Computed values

[DFT-PBEsol] AlBN2 (space group R3m), (0001)-plane biaxial strain: -1.6%: atomic volume = 8.0 Å³ per atom
[DFT (LDA)] WZrC2 (space group P-6m2): atomic volume = 11.0 Å³ per atom
[PET-OMAD-S (machine-learned potential)] α-B (space group R-3m): atomic volume = 7.2 Å³ per atom; vs experiment: volume = 7.32 Å³/atom (diffraction)
[SevenNet-0+D3(BJ) (machine-learned potential)] rocksalt BaSe (space group Fm-3m), (001)-plane biaxial strain: +1%: atomic volume = 36.2 Å³ per atom; vs experiment: unstrained BaSe (Fm-3m): volume = 35.94 Å³/atom (diffraction)
[DFT-PBE] ZnTe (space group F-43m), +3% uniaxial strain along [111]: atomic volume = 29.8 Å³ per atom; vs experiment: unstrained ZnTe (F-43m): volume = 28.22 Å³/atom (diffraction)
[MACE-MPA-0 (machine-learned potential)] RuVWTa (space group F-43m): atomic volume = 15.4 Å³ per atom
[TPSS] ZrSiC2 (space group P3m1): atomic volume = 13.4 Å³ per atom
[DFT-r2SCAN] SnSi3 (space group P3m1): atomic volume = 23.5 Å³ per atom